DFT results

According to MACE-MPA-0 (machine-learned potential), InAl₅P₅Sb (Cm, monoclinic) has a G_VRH of 38.37 GPa, a VRH Young's modulus of 99.91 GPa, a Poisson's ratio from the Hill-averaged bulk and shear moduli of 0.302, a Vickers hardness (empirical model) of 5.793 GPa, a longitudinal sound velocity vl (polycrystalline) of 6.524 km s⁻¹ and a shear sound speed (polycrystalline) of 3.474 km s⁻¹.
At the DSH level, C₁₂H₁₂N₂S₂ (P-1, triclinic) shows a computed band gap of 4.9 eV.
At the DFT-PBEsol level, HfV₂N₂ (Immm, orthorhombic) (remark: without LO-TO splitting) shows a top zone-centre optical mode of 681 1/cm.
According to optB86b-vdW, Fe₄Cd₃Ge (P4/mmm, tetragonal) has a mean density of states in a window of roughly ±0.2 eV centred on EF of 0.918 states/eV per atom, an electron spin polarization in an energy window around EF of -61.08 % and a largest single-site spin moment (m_max) of 2.524 μB.
At the DFT-PBEsol level, MgCd4O5 (I4/m) (+1% uniaxial strain along [100]) shows a cell volume per atom of 12 A^3/atom.
According to DFT-PBEsol, scheelite LuNbO4 (I41/a) has a lowest Γ-point phonon frequency excluding acoustic modes (imaginary reported as negative) of 99.76 1/cm, an average high-frequency dielectric constant of 5.042, a n∞ (orientational average) of 2.245 and an extraordinary minus ordinary refractive index of -0.079.
According to AM05, CsRbCdNiF₆ (F-43m, cubic) (FM spin arrangement) has a total magnetic moment per atom of 0.2 Bohr magnetons per atom.
At the DFT-r2SCAN level, Rh₃ReAs₄ (Pm, monoclinic) (+2% isotropic strain within the (001) plane) shows a longest Rh bond length in the first coordination shell of 3.054 Å and a (001) out-of-plane strain of -2.135 %.
According to HSE06+D3(BJ), C9H5N (P-1) has a computed direct band gap of 3.993 eV and a directionally averaged hole effective mass (harmonic mean) of 3.356 m_e.
According to DFT-PBEsol, MgZr3N (Pm-3m) has a mean density of states in a window of roughly ±0.2 eV centred on EF of 0.479 states/eV per atom, a G_VRH of 73.72 GPa, a VRH Young's modulus of 187.3 GPa, an elastic constant C11 of 240.1 GPa, an elastic constant C12 of 83.97 GPa and an elastic constant C44 of 70.95 GPa.
At the mBEEF level, HfAl₃C₃Si (R3m, rhombohedral) shows a mean density of states in a window of roughly ±0.2 eV centred on EF of 0.435 states/eV per atom.
According to DFT-r2SCAN, ZrRuSi (Pnma) has a volumetric mass density of 7.561 g/cc, a ⟨dNN⟩ of 2.569 Å, an a-axis length of 6.508 Å, a lattice parameter b of 4.094 Å, a lattice parameter c of 7.266 Å and an average distance from the Ru site to its 4 nearest neighbors of 2.454 Å.
At the DFT-HSE06 level, Fe₃Sn (P6₃/mmc, hexagonal) (+1% isotropic strain within the (10-10) plane) (remark: doubtful: the cells may differ in a second way, such as a distortion that only some of them made, so their differences needn't come from the stated change) shows a mean density of states in a window of roughly ±0.2 eV centred on EF of 0.305 states/eV per atom, an electron spin polarization in an energy window around EF of -20.39 %, a largest single-site spin moment (m_max) of 3.074 μB, an E(ε) − E(0) of 0.249 meV atom⁻¹ and a mean in-plane stress (negative in compression) of 1.281 GPa. Experimentally, unstrained Fe3Sn (P63/mmc) has an ordered moment of 2.27 μB (single crystal, for Fe, 2 K, SQUID saturation magnetisation per Fe).
At the DFT-PBEsol level, Ti₃MoSi₄ (Pmmm, orthorhombic) (+3% isotropic strain within the (001) plane) shows a cell volume per atom of 15 A^3/atom.
At the DFT-HSE06 level, β-MgMoO₄ shows a cell volume per atom of 13 A^3/atom. Measurements on it find a volume of 13.23 Å³/atom (293 K, diffraction).
According to PET-MAD-S 1.6 (machine-learned potential), Al₄SnSe₈ (R3m, rhombohedral) has a K0 of 58 GPa.
According to DFT-PBEsol, NbWMo (C2/m, monoclinic) (P = 8 GPa) has a cell volume per atom of 16 A^3/atom.
According to DFT-HSE06, Pb₃Zn₂S₅ (I-4m2, tetragonal) has a computed band gap of 1.0 eV.
According to PET-OMAD-S (machine-learned potential), In₂Al₆P₅As₃ (P3m1, trigonal) has a K0 of 72 GPa.
At the DFT-r2SCAN level, Sn8S3Se4Te (P4/mmm) (on the lattice of Pb8S3Se4Te) shows a ⟨dNN⟩ of 2.898 Å and an average distance from the Sn site to its 6 nearest neighbors of 3.080 Å.
According to OFR2, TiCr₅In₂ (P-4m2, tetragonal) has a computed band gap of 0.0 eV.
According to DFT-PBEsol, Pt₃In (I4/mmm, tetragonal) (ε_[110] = +2.4%, uniaxial) has a mean density of states in a window of roughly ±0.2 eV centred on EF of 0.880 states/eV per atom, a Fermi-surface average of vF of 3.277 10⁵ m/s, an E(ε) − E(0) of 3.700 meV atom⁻¹ and a uniaxial tensile stress (negative in compression) of 2.837 GPa.
According to DFT-PBEsol, VMoB₃ (Amm2, orthorhombic) (Amm2 site ordering, fraction of unlike pairs = 39%) has a mean density of states in a window of roughly ±0.4 eV centred on EF of 0.389 states/eV per atom and a configurational energy (C2/m ordering taken as zero) of 20.41 meV atom⁻¹.
At the rVV10 level, HfTaW₆S₁₂Se₄ (Imm2, orthorhombic) shows a cell volume per atom of 20 A^3/atom.